Task: estimate the DFT-r2SCAN result for TbNi4In [F-43m, #216].
Answer: formation energy -0.38 eV/atom

Q: What does DFT-r2SCAN give for CoPt4CuAl2 [Amm2, #38] (species: O2)?
A: The energy given off on taking up O2 is 8.42 eV per molecule and the mass that the first step takes up as O2 is 0.7 %.

Q: What does r²SCAN+rVV10 give for LaZrSi [I4/mmm, #139]?
A: The largest atomic moment is 0.46 μB, the magnetisation is 0.23 T, the size of the spin polarisation at Fermi level is 5 % and the lead of parallel spins over the best other order is 11 meV per magnetic atom.

Task: estimate the PET-MAD, by classical dynamics result for NaZnGaF6 [Pc] (element: Na, temperature: 600, vacancies: 2) (remark: an upper limit).
Answer: log10 of Na's tracer diffusion coefficient (or its upper limit) at 600 K with 2% of its sites empty, in dynamics under a universal potential -7.43 cm²/s and log10 of Na's ionic conductivity (or its upper limit) at 600 K with 2% of its sites empty, in dynamics under a universal potential -3.01 S/cm

Q: What does DFT-r2SCAN give for NaCu3TiSe4 [P-43m, #215]?
A: The magnetic moment is 0.00 μB/atom.

Task: estimate the DFT-r2SCAN result for GaN: GaN with 1 O added, and 1 Ga and 1 N removed, in charge state −1, structure 626a9b.
Answer: energy from the start -1.31 eV

Q: What does r²SCAN+rVV10 give for AlTeI [Pnnm, #58]?
A: The formation energy is -0.64 eV/atom.

Task: estimate the optB86b-vdW result for PbF4 [I4_1/amd, #141].
Answer: magnetic moment 0.00 μB/atom

Q: What does r²SCAN+rVV10 give for Bi2O3 [I4/mmm]?
A: The magnetic moment is 0.00 μB/atom.

Task: estimate the an optimally tuned hybrid with spin-orbit coupling result for ZrBrCl [P-3m1].
Answer: calculated band gap 1.17 eV

Task: estimate the DFT-r2SCAN result for HfCoSn [P-62m, #189].
Answer: density 11.44 g/cm³, energy above competing phases 13 meV/atom, cohesive energy 5.16 eV/atom and states at Fermi level 0.21 per eV per atom

Task: estimate the DFT-r2SCAN result for orthorhombic Bi2Se3.
Answer: volume 29.8 Å³/atom
When it is measured, the volume is 28.11 Å³/atom (diffraction).

Task: estimate the r²SCAN, against HSE06's band edges result for a Li(Mg) center in MgZnS2 [I-42d, #122].
Answer: dopant acceptor level above the valence-band top 0.87 eV and defect's deepest level, from the nearer band edge 0.87 eV

Q: What does DFT-r2SCAN give for ScZrPt [Fmmm]?
A: The largest atomic moment is 0.26 μB, the magnetisation is 0.03 T, the size of the spin polarisation at Fermi level is 4 % and the lead of parallel spins over the best other order is -11 meV per magnetic atom.

Task: estimate the r²SCAN+rVV10 result for CsCaAs [P4/nmm, #129].
Answer: density 3.78 g/cm³, energy above competing phases -107 meV/atom and cohesive energy 3.10 eV/atom

Task: estimate the VASP (PBEsol) result for the iridium Σ5(310) tilt boundary with yttrium as a segregated impurity.
Answer: boundary energy -0.125 J/m², segregation energy -2.87 eV per solute, segregation energy of the least bound solute -2.87 eV and boundary expansion 1.17 Å

Task: estimate the DFT-r2SCAN result for Al6C3N2 [R-3m, #166].
Answer: volume 10.8 Å³/atom
As measured, it has a volume of 11.08 Å³/atom (diffraction).

Task: estimate the DFT-HSE06 result for TlCuBeSe2 [Cmme, #67].
Answer: calculated band gap 1.58 eV

Q: What does r²SCAN+rVV10 give for K2HoCl5 [Pnma, #62] (remark: 4f moments left out)?
A: The magnetic moment is 0.00 μB/atom.

Task: estimate the DFT-PBEsol result for HfN/AlN (14 ML)/GaN at −2% strain with In in channel layer 4 (remark: planes in order from the GaN).
Answer: sheet density 40.6 10¹²/cm², mean barrier height 1.36 eV, least buckling of a nitride plane 0.59 Å, depth of the electron gas 7.64 Å and subband splitting 1.08 eV

Q: What does DFT-HSE06 give for RbCdAs [P6_3/mmc, #194]?
A: The calculated least direct gap is 0.41 eV.

Task: estimate the HSE06 defect energies in mass action result for 4H-SiC, doped with 10^20.2 cm⁻³ Al, grown at 2000 °C with anion share 1 and 10^−1 bar of hydrogen, annealed at 1200 °C (remark: hydrogen from H2 or its compound with the anion, whichever gives it the lower chemical potential).
Answer: log10 of the holes per cm³ 19.21, log10 of the compensating charge per cm³ 17.4, log10 of the solubility per cm³ 20.08 and supersaturation 0.103 eV

Q: What does DFT-r2SCAN give for a H(i) center in Pd8B [Pmmm, #47]?
A: The binding energy of one added H atom is 0.28 eV, the volume that one added H atom takes up is 3.7 Å³ and the change of the cell's net moment with one H atom added is -1.78 μB.

Q: What does a learned potential, on a structure that the potential relaxed and DFT didn't give for YNi4Sb2 [P4_2/mnm, #136]?
A: The volume by a learned potential, on a structure that it relaxed and DFT didn't is 15.98 Å³ per atom, the formation energy by a learned potential, on a structure that it relaxed and DFT didn't is -0.511 eV per atom and the energy above rivals by a learned potential, on a structure that it relaxed and DFT didn't is 63 meV per atom.

Q: What does r²SCAN+rVV10 give for the (101) surface of demicheleite-(Br) (BiSBr) [Pnma]?
A: The surface energy is 0.24 J/m2.

Q: What does HSE06 with PBE spin-orbit shift and PBE potential alignment give for MgZnCd2Se4/GaInAs2 (cation first, ε = +0.9% in GaInAs2) (remark: positive if it keeps its carrier in the second material)?
A: The valence band offset is 1.52 eV.

Q: What does the study of a defect (r²SCAN, against HSE06's band edges) give for a Bi(Po) center in PoO2 [Fm-3m, #225]?
A: The defect's formation energy in mid-gap, under the growth that favours it is 0.54 eV.

Task: estimate the DFT-r2SCAN result for ScGe [Cmcm, #63].
Answer: magnetic moment 0.00 μB/atom

Task: estimate the DFT-r2SCAN result for Ac2ThNi4 [P6/mmm, #191].
Answer: magnetic moment 0.00 μB/atom

Task: estimate the r²SCAN+rVV10 result for BaThBi4 [Cmcm, #63].
Answer: formation energy -0.72 eV/atom

Task: estimate the r²SCAN+rVV10 result for B6P [R-3m, #166].
Answer: magnetic moment 0.00 μB/atom

Task: estimate the DFT-r2SCAN result for OsRh2Ir2 [I4/mmm, #139].
Answer: volume 14.0 Å³/atom